Simulation summary

ordered Ni3Te0.5Se3.5 (Cm, no. 8) by rVV10 → volume 18.7 Å³ per atom
LaAuZnAs2 (lanthanum gold zinc arsenide) (P3m1, no. 156) by MS1 (remark: doubtful: it includes the strain energy of another functional's geometry) → formation energy -0.75 eV per atom
open-framework Si (Si24) (Cmcm), -0.8% uniaxial strain along [001] by modified Tersoff (force field) → volume 21.8 Å³ per atom [experiment: unstrained Si (Fd-3m): volume = 20.02 Å³/atom (300 K, diffraction)]
SSe3TaW (P-3m1, no. 164), under 8 GPa by SCAN+rVV10 → volume 18.4 Å³ per atom
SeTe2Zn3 (C222, no. 21), -0.75% biaxial strain parallel to (001) by DFT (PBEsol) → volume 23.1 Å³ per atom
CoPS (Pca2_1, no. 29) by r2SCAN meta-GGA → formation energy -0.62 eV per atom
Sc2AsSbO8 (Cmmm) by DFT (PBEsol) (remark: without LO-TO splitting) → highest zone-center phonon frequency 774 cm⁻¹
Pb2MgSn2Se5 (lead magnesium tin selenide) (R-3m, no. 166) by mBEEF (remark: doubtful: it includes the strain energy of another functional's geometry) → formation energy -0.56 eV per atom
CsHg2TlTe4 (cesium mercury thallium telluride) (I222, no. 23) by r2SCAN meta-GGA → bulk modulus 12 GPa
anatase-type SnO2 (I41/amd) by DFT-LDA → formation energy -1.95 eV per atom [experiment: SnO2 (P42/mnm): formation enthalpy = -580.8 kJ/mol (298 K, combustion calorimetry)]
Ba7Li2O40P12Sn2 (P-1, no. 2) by r2SCAN+rVV10 → formation energy -2.77 eV per atom
CsUAuS3 (cesium uranium gold sulfide) (Cmcm, no. 63) by DFT-LDA → density of states within about 0.4 eV of the Fermi level 1.040 states/eV per atom, spin polarisation near the Fermi level 95.45 %, largest spin moment on one atom 1.976 μB
Bi3SbS2Te4 (R3m) by PBEsol+D3(BJ) → calculated band gap 0.59 eV
GeIrRu3Si2Zr2 (Amm2, no. 38) by HSEsol → calculated band gap 0.00 eV
MoReS4 (P-6m2) by revTPSS → density of states within about 0.2 eV of the Fermi level 0.524 states/eV per atom, spin polarisation near the Fermi level 19.31 %, largest spin moment on one atom 0.398 μB
RaSr2PdO5 (radium strontium palladium oxide) (Immm, no. 71) by HSE06 hybrid DFT (remark: doubtful) → calculated band gap 1.10 eV
ordered Mg0.5Cd0.5CoTe2 (I-4m2, no. 119) by BEEF-vdW (remark: doubtful: it includes the strain energy of another functional's geometry) → formation energy -0.06 eV per atom
S3Sc5SeSi (Cm, no. 8), -2.4% biaxial strain parallel to (010) by PET-OMat-S (machine-learned potential) → energy relative to the unstrained cell 16.53 meV/atom, mean in-plane stress, positive in tension -6.229 GPa
O8SbTi3Zn2 (R-3m, no. 166) by HSE06 hybrid DFT → volume 11.5 Å³ per atom
Zr2Se5S (Pm) by r2SCAN+D3(BJ) → calculated band gap 0.64 eV
HfS2 (hafnium sulfide), 2D sheet by DFT (PBEsol) → electron affinity 5.21 eV
Mg5TaO6 (magnesium tantalum oxide) (C2/m, no. 12) by r2SCAN meta-GGA (remark: doubtful: a missing or small moment may come from starting with too little spin, or none) → mean distance from the Ta site to its 6 nearest neighbours 2.224 Å
Fe-Cu-Pt-Ni compound Fe3CuPtNi7 (Pmmm, no. 47) by DFT (PBEsol) → density of states within about 0.4 eV of the Fermi level 0.901 states/eV per atom, spin polarisation near the Fermi level -60.47 %, shear modulus (Hill average) 100.8 GPa, Young's modulus (Hill average) 262.6 GPa, largest spin moment on one atom 2.941 μB, Poisson's ratio (Hill average) 0.303
Cl (Pbca, no. 61), under 2 GPa by r2SCAN-L → mean electron effective mass 3.06 electron masses